r²SCAN gives Bi4 O11 Ta2 (P-1) a shear modulus of 48 GPa and a Young's modulus E of 122 GPa. Measurements on ScB2 (P6/mmm) find a Young's modulus of 480 GPa (experiment quoted from Levchenko et al.). r²SCAN predicts that AlB2-type ScB2 (P6/mmm) has a shear modulus of 204 GPa and a Young's modulus E of 455 GPa. r²SCAN predicts that MnFeAl2 (Pmmm) has a shear modulus of 80 GPa and a Young's modulus E of 195 GPa. r²SCAN predicts that Hf2Ta2Al3 (P6/mmm) has a shear modulus of 103 GPa and a Young's modulus E of 252 GPa. r²SCAN gives Co9 Si4 Sm1 (I4/mcm) a shear modulus of 77 GPa and a Young's modulus E of 205 GPa. r²SCAN gives Ta5Ge (Cmmm) a shear modulus of 64 GPa and a Young's modulus E of 175 GPa. r²SCAN gives Cu1 Dy1 Se3 Sr1 (Pnma) a shear modulus of 27 GPa and a Young's modulus E of 70 GPa. GGA-PBEsol gives Ga1 Sr1 Zn3 (I4mm) a shear modulus of 29 GPa and a Young's modulus E of 76 GPa. r²SCAN predicts that Ge2 Ni1 Zr1 (P4/nmm) has a shear modulus of 81 GPa and a Young's modulus E of 202 GPa. r²SCAN predicts that Ba1 O7 P2 Pd1 (Pnma) has a shear modulus of 22 GPa and a Young's modulus E of 55 GPa. Experiment gives FeB (Pnma) a Young's modulus of 600 GPa (orthorhombic). r²SCAN predicts that beta-FeB (Pnma) has a shear modulus of 165 GPa and a Young's modulus E of 402 GPa. r2SCAN+rVV10 gives Cl2 Mg2 S1 (P-3m1) a shear modulus of 20 GPa and a Young's modulus E of 50 GPa. r2SCAN+rVV10 gives Cs3 Pb1 Sb3 (Cm) a shear modulus of 7 GPa and a Young's modulus E of 19 GPa. r2SCAN+rVV10 predicts that Ta5Re (P4/mmm) has a shear modulus of 99 GPa and a Young's modulus E of 261 GPa. r2SCAN+U predicts that spinel CdCr2O4 (Fd-3m) has a shear modulus of 60 GPa and a Young's modulus E of 162 GPa. r2SCAN+U gives Ba3 Cr4 O32 P8 Y1 (C2) a shear modulus of 43 GPa and a Young's modulus E of 107 GPa. r2SCAN+rVV10 predicts that C4 S6 (P21/c) has a shear modulus of 7 GPa and a Young's modulus E of 18 GPa. r2SCAN+rVV10 gives Ga1 O6 Sc3 (R-3) a shear modulus of 86 GPa and a Young's modulus E of 225 GPa. r2SCAN+rVV10 predicts that As1 Ba1 F1 Zn1 (P4/nmm) has a shear modulus of 33 GPa and a Young's modulus E of 83 GPa. r2SCAN+rVV10 predicts that Al5 As3 S3 (Cm) has a shear modulus of 34 GPa and a Young's modulus E of 85 GPa. r²SCAN predicts that Na2SiOS2 (Cmc21) has a shear modulus of 17 GPa and a Young's modulus E of 44 GPa. GGA-PBEsol gives La8MgGa7O24 (P-1) a shear modulus of 69 GPa and a Young's modulus E of 181 GPa. r²SCAN gives Cu1 Ge2 Zr1 (P4/nmm) a shear modulus of 79 GPa and a Young's modulus E of 196 GPa. r²SCAN predicts that ordered Mg0.5Hg0.5Te (R3m) has a shear modulus of 14 GPa and a Young's modulus E of 36 GPa. r²SCAN predicts that La1 Mg5 Pd2 (Immm) has a shear modulus of 21 GPa and a Young's modulus E of 56 GPa. r2SCAN+rVV10 predicts that ordered KTe0.5Se1.5 (P21/c) has a shear modulus of 6 GPa and a Young's modulus E of 16 GPa. r²SCAN gives Hf2 Mg1 N3 (Pnma) a shear modulus of 183 GPa and a Young's modulus E of 439 GPa. r²SCAN predicts that In1 Li2 Mg1 (Fm-3m) has a shear modulus of 25 GPa and a Young's modulus E of 59 GPa. r²SCAN predicts that L-SbOF has a shear modulus of 17 GPa and a Young's modulus E of 42 GPa. r²SCAN predicts that half-Heusler HfIrSb (F-43m) has a shear modulus of 79 GPa and a Young's modulus E of 204 GPa. r2SCAN+rVV10 predicts that ordered Mg0.25Cd0.75Te (P-43m) has a shear modulus of 13 GPa and a Young's modulus E of 36 GPa. r²SCAN predicts that Si2 Th3 (P4/mbm) has a shear modulus of 52 GPa and a Young's modulus E of 132 GPa.